{"compound": "CO2", "space_group": "Pbcn", "method": "MGGAC", "computed E_g [eV]": 7.89}
{"compound": "Al3Ni2Ru", "space_group": "P-3m1", "method": "SevenNet-l3i5 (machine-learned potential)", "enthalpy of formation [eV/atom]": -0.71}
{"compound": "C5Si2Ta2Ti", "space_group": "P3m1", "system": "at 10 GPa", "method": "SevenNet-0 (machine-learned potential)", "volume [Å3/atom]": 11.8}
{"compound": "P2ScZr", "space_group": "R-3m", "method": "r2SCAN", "unit cell dimension a [Å]": 3.741, "c lattice constant [Å]": 18.42, "theoretical density [g/cm³]": 4.420, "average distance from each atom to its closest neighbor [Å]": 2.649, "minimum first-shell distance around P [Å]": 2.647, "distance from phosphorus to the furthest atom in its first coordination sphere [Å]": 2.653}
{"compound": "AgCu2Ga5", "space_group": "Cm", "method": "PBEsol", "D(E) averaged from about 0.2 eV below to about 0.2 eV above E_F [states/eV per atom]": 0.292}
{"compound": "AuPTe", "space_group": "Cm", "system": "+2.4% uniaxial strain along [010], other dimensions held", "method": "MGGAC", "remark": "doubtful", "Fermi velocity averaged over the Fermi surface [10⁵ m/s]": 6.645}
{"compound": "MgV3N", "space_group": "Pm-3m", "system": "on the lattice of MgTi3N", "method": "PBEsol", "D(E) averaged from about 0.2 eV below to about 0.2 eV above E_F [states/eV per atom]": 1.228, "spin polarisation near the Fermi level [%]": -5.00, "modulus of rigidity (Hill average) [GPa]": 29.62, "VRH-averaged elastic modulus E [GPa]": 80.69, "stiffness matrix element C11 [GPa]": 116.9, "stiffness matrix element C12 [GPa]": 87.79}
{"compound": "Cr4V3", "space_group": "R-3", "method": "LDA", "D(E) averaged from about 0.4 eV below to about 0.4 eV above E_F [states/eV per atom]": 0.880}
{"compound": "FeCoSi", "space_group": "P63/mmc", "method": "MACE-MPA-0 (machine-learned potential)", "remark": "without LO-TO splitting", "highest optical phonon frequency at Γ [cm⁻¹]": 365}
{"compound": "AgO8W3", "space_group": "C2/m", "method": "PBEsol", "theoretical density [g/cm³]": 4.185, "average distance from each atom to its closest neighbor [Å]": 1.836, "unit cell dimension a [Å]": 9.926, "b-axis length [Å]": 5.738, "c lattice constant [Å]": 11.87, "interaxial angle β in the conventional cell [deg]": 112.4}
{"compound": "Pb2SnSrTe4", "space_group": "P4/mmm", "method": "PBEsol", "computed E_g [eV]": 0.58}
{"compound": "CrFe2AuN", "space_group": "P4/mmm", "method": "PBEsol+SOC", "magnetic moment [μB/atom]": 1.21}
{"compound": "C8H10ClN3O", "space_group": "P-1", "system": "at 1.5 GPa", "method": "LDA", "computed E_g [eV]": 2.65}
{"compound": "Au", "space_group": "P6/mmm", "experiment": "Au (Fm-3m): volume 16.88 Å³/atom (293 K, diffraction)", "method": "r2SCAN", "volume [Å3/atom]": 18.8}
{"compound": "Hf3Se7TaTe", "space_group": "P3m1", "method": "MACE-MPA-0 (machine-learned potential)", "remark": "doubtful: it includes the strain energy of another functional's geometry", "enthalpy of formation [eV/atom]": -1.14}
{"compound": "CrRh2Pb", "space_group": "I4/mmm", "method": "PBEsol", "remark": "doubtful", "magnetocrystalline anisotropy energy (MAE, easy axis positive) [meV atom⁻¹]": -0.069, "magnetocrystalline anisotropy energy density (positive for an easy axis) [MJ/m³]": -0.713}
{"compound": "Ag2Mo2O7", "space_group": "P-1", "system": "-1% biaxial strain in the (100) plane", "experiment": "unstrained Ag2Mo2O7 (P-1): smallest direct gap 2.71 eV (diffuse reflectance)", "method": "GW (G0W0 from r2SCAN)", "computed lowest direct bandgap [eV]": 3.694}
{"compound": "C2N2Te", "space_group": "Cmce", "method": "HSE06+D3", "conduction-band effective mass [m_e]": 1.26}
{"compound": "GaLi2Rh", "space_group": "F-43m", "system": "-1.2% biaxial strain in the (001) plane", "method": "MACE-MPA-0 (machine-learned potential)", "lowest optical phonon frequency at Γ (imaginary shown as negative) [cm⁻¹]": 169.2}
{"compound": "FeIn5Mn4", "space_group": "P4/mmm", "method": "r2SCAN", "magnetic moment [μB/atom]": 1.63}
{"compound": "NiTi", "space_group": "P31m", "system": "+2% uniaxial strain along [0001], other dimensions held", "method": "r2SCAN", "magnetic moment [μB/atom]": 0.17}
{"compound": "MgRu2ScZr2", "space_group": "P4/mmm", "method": "r2SCAN", "D(E) averaged from about 0.4 eV below to about 0.4 eV above E_F [states/eV per atom]": 0.526, "total energy with respect to the I4mm-ordered phase [meV atom⁻¹]": 8.947}
{"compound": "IrO8PTl2", "space_group": "Cmmm", "method": "r2SCAN", "enthalpy of formation [eV/atom]": -1.04}
{"compound": "AgCu5Ru2", "space_group": "P3m1", "method": "r2SCAN+rVV10", "remark": "doubtful: the average over energy may be far from the value at the Fermi level itself, and can even change the other way", "D(E) averaged from about 0.2 eV below to about 0.2 eV above E_F [states/eV per atom]": 0.748}